| Compound | Space group | System | measured | Theory | Remark | Result |
|---|---|---|---|---|---|---|
| MoN₅TaW₃ | P3m1, No. 156 | point defect P_N (site 1 of 5), substituted fraction x = 1/20 | - | DFT-HSE06 | - | electronic DOS in a window of about ±0.4 eV centered on the Fermi energy 0.328 states/eV per atom |
| Cl₂O₅Sb₄ | P2₁/c, No. 14 | point defect Br_Cl, substituted fraction x = 1/8 | undoped Cl2O5Sb4 (monoclinic, P21/c): band gap 3.37 eV (powder, UV-vis diffuse reflectance) | DD-RSH-CAM | - | computed largest eigenvalue gap in the neighborhood of the Fermi level 4.472 eV; computed energy of the lowest unoccupied state relative to the highest occupied state 4.472 eV |
| Ca₂ClCs₂F₃H₂ | Fmmm, No. 69 | - | - | PET-MAD-S 1.6 (machine-learned potential) | doubtful: the cell and its end members may not have kept one structure | enthalpy of mixing ΔH_mix from the P4/mmm end members CsCaHF₂ and CsCaHCl₂ 34.55 meV atom⁻¹ |
| vacancy-ordered double perovskite Br₆K₂Ru | - | point defect Kᵢ[0], supercell of 36 atoms | - | DFT-r2SCAN | - | maximum change in position of a host atom 0.104 angstrom |
| IrRh₂Ti₃ | P4/mmm, No. 123 | point defect Mg_Ti (next to 4 Ir, 4 Rh and 4 Ti), substituted fraction x = 1/12 | - | DFT-PBEsol | - | ΔE_sub 0.32 eV |
| WPt14Pd | P4/mmm | - | - | DFT-r2SCAN | - | electronic DOS in a window of about ±0.4 eV centered on the Fermi energy 1.151 states/eV per atom |
| MnSe | R-3m | neutral Se vacancy (site 1 of 2), 24-atom cell | - | DFT-HSE06 | not the ground state; doubtful: the result may owe much to the strain of another method's geometry | electronic DOS in a window of about ±0.4 eV centered on the Fermi energy 0.271 states/eV per atom; spin polarization around the Fermi energy 30.98 % |
| TaAs | P63/mmc | - | - | DFT-r2SCAN | - | electronic DOS in a window of about ±0.2 eV centered on the Fermi energy 0.315 states/eV per atom; avg. Fermi velocity vF 4.025 10⁵ m/s |
| Cu₂Hf₄LaN₈Y | Amm2, No. 38 | - | - | DFT-PBEsol | - | mean atomic volume 12.1 A^3/atom |
| Ba₃Hg₂Mg₃N₃Sr₃Zn | Pmmm, No. 47 | - | - | DFT-PBEsol | - | electronic DOS in a window of about ±0.4 eV centered on the Fermi energy 0.619 states/eV per atom; highest zone-center phonon frequency of the computed cell 566.2 cm-1; enthalpy of mixing ΔH_mix from the Pmmm end members BaSrMgZnN and BaSrMgHgN 1.398 meV atom⁻¹ |
| Fe5PtPdNi | Pmm2 | neutral Ni vacancy, 32-atom cell | - | DFT-PBEsol | - | electronic DOS in a window of about ±0.4 eV centered on the Fermi energy 1.012 states/eV per atom; spin polarization around the Fermi energy -42.99 %; total spin moment per cell 59.08 μB; largest local spin magnetic moment μ_spin 2.846 μB |
| AuCl₃Fr₄ | Cmmm, No. 65 | point defect V_Fr[0] (next to 1 Au and 5 Cl), supercell size: 32 atoms, reference: pure elements | - | r²SCAN+D4 | - | energy of formation 4.42 eV |
| Cd₃MgO₆Zn₂ | Pm, No. 6 | point defect Cu_Zn (site 1 of 2), substituted fraction x = 1/4 | - | DFT-r2SCAN | - | ΔE_sub 2.47 eV |
| Ba2SrIn2As4 | C2/m | (010) surface, 6.5 Å film | - | DFT (LDA) | - | ionization potential 3.16 eV |
| Li₂Na₂S₇SeV₄ | Cm, No. 8 | - | - | MACE-MPA-0 (machine-learned potential) | - | mean atomic volume 16.4 A^3/atom |
| Zn3S2Se | P63mc | Cd substituting for Zn (next to 3 S and 1 Se), 1 in 24 | - | DFT-r2SCAN | - | ΔE_sub 0.37 eV |